Relaxed structures from a DFT study of α-Ga2O3 (R-3c) with Si on 1.56% of the Ga sites (6.5×10²⁰ cm⁻³); periodic array of neutral dopants, at the undoped r2SCAN lattice

They can include metastable forms, forms that only their symmetry keeps from distorting, and reference structures, such as a clean host or a free molecule. Many lattices were held, and may come from another functional.

A doped cell (63 Ga, 96 O and 1 Si atoms), relaxed in r2SCAN on the undoped crystal's lattice:
160
Lattice="9.971 5.7568 4.4812 -9.971 5.7568 4.4812 0 -11.5135 4.4812" pbc="T T T"
O -1.74 0.13 1.131
Ga 0.007 0.001 1.94
Ga 0.009 -2.885 2.53
Ga -2.498 1.43 2.547
Ga 2.492 1.439 2.539
O -0.756 -7.319 3.359
O -0.99 -4.308 3.362
O -3.253 -3 3.37
O 1.743 -3.015 3.357
O -0.735 -1.311 3.354
O -3.481 -0.029 3.398
O 1.518 0.001 3.358
O -0.758 1.305 3.371
O 4.232 1.31 3.355
O -3.255 3.004 3.359
O 1.734 3.009 3.362
O -0.987 4.322 3.364
Ga -0.012 -5.745 4.185
Ga -2.454 -1.455 4.159
Ga 2.494 -1.443 4.182
Ga -4.99 2.862 4.185
Ga -0.004 2.881 4.189
Ga 4.986 2.878 4.189
Ga -0.005 -8.629 4.78
Ga -2.538 -4.298 4.798
Ga 2.493 -4.326 4.772
Ga -4.98 -0.049 4.798
Ga -0.002 0.004 4.779
Ga 4.988 0 4.778
Ga -7.471 4.322 4.772
Ga -2.495 4.31 4.78
Ga 2.492 4.315 4.778
Ga 7.477 4.32 4.778
O 0.984 -10.068 5.6
O -1.74 -8.763 5.605
O 0.742 -7.06 5.603
O -4.23 -7.023 5.59
O 3.481 -5.781 5.574
O -1.538 -5.737 5.604
O 0.752 -4.447 5.598
O 3.247 -2.757 5.595
O -1.747 -2.734 5.598
O 0.975 -1.437 5.598
O 5.968 -1.436 5.612
O -1.774 -0.152 5.59
O -6.73 -0.145 5.598
O 3.253 -0.134 5.6
O 8.235 -0.13 5.615
O -4.233 1.536 5.604
O 0.756 1.569 5.615
O 5.746 1.57 5.607
O -6.495 2.875 5.598
O -1.512 2.875 5.605
O 3.472 2.874 5.607
O 8.461 2.884 5.6
O -9.207 4.19 5.595
O -4.228 4.173 5.603
O 0.757 4.185 5.612
O 5.739 4.191 5.607
O -6.705 5.905 5.574
O -1.744 5.886 5.6
O 3.243 5.885 5.6
O 5.966 7.196 5.615
O -4.284 -4.265 5.702
O -6.537 -2.793 5.702
O -4.135 -1.577 5.702
Ga -2.492 -7.195 6.427
Ga 2.478 -7.189 6.432
Ga -0.002 -2.878 6.422
Ga 4.983 -2.885 6.421
Ga -7.478 1.437 6.422
Ga -2.494 1.439 6.427
Ga 2.496 1.429 6.431
Ga 7.486 1.447 6.431
Ga -4.984 5.74 6.432
Ga -0.005 5.762 6.421
Ga 4.975 5.759 6.431
Si -4.986 -2.878 6.543
Ga -4.99 -5.754 7.009
Ga -0.011 -5.751 7.017
Ga 4.986 -5.756 7.021
Ga -7.474 -1.436 7.009
Ga -2.492 -1.445 7.009
Ga 2.482 -1.444 7.011
Ga 7.473 -1.43 7.028
Ga -4.985 2.866 7.017
Ga 0.01 2.879 7.028
Ga 4.986 2.878 7.019
Ga -2.492 7.196 7.021
Ga 2.494 7.207 7.011
O -5.961 -7.192 7.84
O 4.004 -7.199 7.836
O -8.217 -5.871 7.833
O -3.263 -5.882 7.837
O 1.731 -5.885 7.838
O 6.724 -5.884 7.843
O -0.778 -4.18 7.833
O 4.227 -4.193 7.839
O 9.222 -4.184 7.845
O -5.709 -4.113 7.779
O -8.448 -2.868 7.837
O -3.554 -2.888 7.779
O 1.503 -2.881 7.838
O -5.693 -1.634 7.779
O -0.762 -1.566 7.84
O 4.218 -1.586 7.835
O -8.233 0.123 7.84
O -3.245 0.115 7.837
O 1.75 0.133 7.843
O -5.962 1.417 7.833
O -0.975 1.436 7.84
O -3.249 2.741 7.845
O -5.74 4.442 7.838
O -3.473 5.754 7.843
O 1.503 5.775 7.835
O -0.759 7.071 7.839
O 4.226 7.053 7.843
O -3.251 8.767 7.836
O 1.739 8.774 7.838
O 6.494 -2.874 7.852
O 6.701 0.15 7.879
O 4.013 1.439 7.851
O 1.765 2.757 7.879
O -0.751 4.448 7.852
O 4.225 4.44 7.851
Ga 4.952 -0.026 8.64
Ga 2.487 4.359 8.64
Ga -7.476 -4.301 8.662
Ga -2.508 -4.324 8.662
Ga 2.489 -4.317 8.663
Ga 7.482 -4.316 8.67
Ga -4.972 -0.01 8.662
Ga 0.016 0.004 8.666
Ga -2.493 4.313 8.67
Ga 0.002 8.638 8.663
Ga -4.986 -2.878 9.329
Ga -0.007 -2.875 9.253
Ga 4.99 -2.878 9.26
Ga -2.485 1.441 9.261
Ga 2.532 1.468 9.279
Ga -0.002 5.753 9.26
O -4.009 -4.328 10.073
O 0.975 -4.312 10.076
O -6.729 -2.999 10.073
O -1.761 -3.002 10.055
O 3.253 -3.005 10.079
O -4.219 -1.308 10.073
O 0.758 -1.306 10.079
O -1.5 0.008 10.084
O 3.491 0.001 10.079
O -4.226 1.304 10.081
O 0.786 1.323 10.085
O -1.734 3.01 10.086
O 1.018 4.296 10.072
O 0.757 7.32 10.079
Ga -2.479 -1.43 10.913
Ga 2.494 -1.438 10.903
Ga 0.001 2.878 10.908
Ga 0.01 0.006 11.499
O -0.977 -1.435 12.319
